Calculated properties

Calculations on Ga5Si11As4 (space group R3m) with PBEsol, at 300 K with vibrations yield a PBEsol volume at 300 K including vibrational effects of 21.29 A^3/atom. Calculations on HNaPd3 (space group Pm-3m) with PBEsol, at 300 K with vibrations yield a PBEsol volume at 300 K including vibrational effects of 13.17 A^3/atom. Calculations on BLaSi2Tc2 (space group P4/mmm) with PBEsol, at 300 K with vibrations yield a PBEsol volume at 300 K including vibrational effects of 15.89 A^3/atom. Calculations on Pd2SbTe (space group P-6m2) with PBEsol, at 300 K with vibrations yield a PBEsol volume at 300 K including vibrational effects of 20.89 A^3/atom. With PBEsol, at 300 K with vibrations, we obtain for B2MoTa2 (space group P4/mbm) a PBEsol volume at 300 K including vibrational effects of 12.03 A^3/atom. Calculations on LuMoC2 (space group Pnma) with PBEsol, at 300 K with vibrations yield a PBEsol volume at 300 K including vibrational effects of 12.14 A^3/atom. With PBEsol, at 300 K with vibrations, we obtain for EuO5SrTi2 (space group P4/mmm) a PBEsol volume at 300 K including vibrational effects of 12.63 A^3/atom. With PBEsol, at 300 K with vibrations, we obtain for YAu2Si2 (space group I4/mmm) a PBEsol volume at 300 K including vibrational effects of 18.24 A^3/atom. When ErTl3 (Pm-3m) is measured, the volume is 25.32 Å³/atom (diffraction). With PBEsol, at 300 K with vibrations, we obtain for ErTl3 (space group Pm-3m) a PBEsol volume at 300 K including vibrational effects of 25.68 A^3/atom. With PBEsol, at 300 K with vibrations, we obtain for BiNNd2 (space group P4/nmm) a PBEsol volume at 300 K including vibrational effects of 25.60 A^3/atom. In the lab, LiRbS (P4/nmm) shows a volume of 23.67 Å³/atom (diffraction). With PBEsol, at 300 K with vibrations, we obtain for LiRbS (space group P4/nmm) a PBEsol volume at 300 K including vibrational effects of 23.53 A^3/atom. Measurements on LiGe (I41/a) find a volume of 17.23 Å³/atom (293 K, diffraction). With PBEsol, at 300 K with vibrations, we obtain for LiGe (space group I41/a) a PBEsol volume at 300 K including vibrational effects of 17.22 A^3/atom. With PBEsol, at 300 K with vibrations, we obtain for CNb5Si3 Nowotny phase a PBEsol volume at 300 K including vibrational effects of 14.54 A^3/atom. Calculations on Au2NaSi2 (space group I4/mmm) with PBEsol, at 300 K with vibrations yield a PBEsol volume at 300 K including vibrational effects of 18.83 A^3/atom. With PBEsol, at 300 K with vibrations, we obtain for NdRuSi3 (space group I4mm) a PBEsol volume at 300 K including vibrational effects of 17.47 A^3/atom. With PBEsol, at 300 K with vibrations, we obtain for strontium silicofluoride (space group R-3m) a PBEsol volume at 300 K including vibrational effects of 12.01 A^3/atom.